crystal & space group & experiment & method & refractive index from the HSE06 hybrid functional & birefringence at the HSE06 level \\
\hline
Ca2Ti3O8 & C2/m & - & HSE06, on the structure from r2SCAN, of the electrons alone, at long wavelengths & 2.017 & 0.275 \\
Cs$_2$RbLuF$_6$ & Fm$\bar{3}$m & - & HSE06, on the structure from r2SCAN, of the electrons alone, at long wavelengths & 1.444 & 0.000 \\
NaInTe2 & I4/mcm & - & HSE06, on the structure from r2SCAN+rVV10, of the electrons alone, at long wavelengths & 2.829 & 0.463 \\
CsTaF6 & R-3 & - & HSE06, on the structure from r2SCAN, of the electrons alone, at long wavelengths & 1.445 & 0.017 \\
ZnHfF6 & R-3 & - & HSE06, on the structure from r2SCAN, of the electrons alone, at long wavelengths & 1.454 & 0.008 \\
RbLiGeF$_6$ & F$\bar{4}$3m & - & HSE06, on the structure from r2SCAN, of the electrons alone, at long wavelengths & 1.396 & 0.000 \\
WS$_2$ & P31m & WS2 (P63/mmc): size of the birefringence = 1.31 (roughly, optically negative, for light of 1,550 nm, by spectroscopic ellipsometry, on exfoliated multilayer flakes); WS2 (layered, uniaxial, P63/mmc): refractive index = 2.44 (at 1550 nm, along c, spectroscopic ellipsometry) & HSE06, on the structure from r2SCAN+rVV10, of the electrons alone, at long wavelengths & 3.990 & 2.075 \\
NaBeH$_3$ & Cmcm & - & HSE06, on the structure from r2SCAN, of the electrons alone, at long wavelengths & 1.485 & 0.070 \\
cubic Cs$_3$AlF$_6$ & - & - & HSE06, on the structure from r2SCAN, of the electrons alone & 1.471 & 0.000 \\
CaGeTe$_2$ & R$\bar{3}$m & - & HSE06, on the structure from r2SCAN, of the electrons alone, at long wavelengths & 3.374 & 0.451 \\
PON & Ima2 & - & HSE06, on the structure from PBEsol, of the electrons alone, at long wavelengths & 1.697 & 0.217 \\
LiBeSnF$_7$ & P2$_1$/c & - & HSE06, on the structure from r2SCAN+rVV10, of the electrons alone, at long wavelengths & 1.303 & 0.012 \\
defect chalcopyrite CdAl$_2$Te$_4$ & I$\bar{4}$ & - & HSE06, on the structure from r2SCAN+rVV10, of the electrons alone, at long wavelengths & 2.641 & 0.005 \\
KScSe$_2$ & R$\bar{3}$m & - & HSE06, on the structure from r2SCAN, of the electrons alone, at long wavelengths & 2.328 & 0.372 \\
BaNH & I4mm & - & HSE06, on the structure from r2SCAN, of the electrons alone, at long wavelengths & 2.057 & 0.075 \\
LiMgF$_3$ & Pna2$_1$ & - & HSE06, on the structure from r2SCAN, of the electrons alone, at long wavelengths & 1.394 & 0.000 \\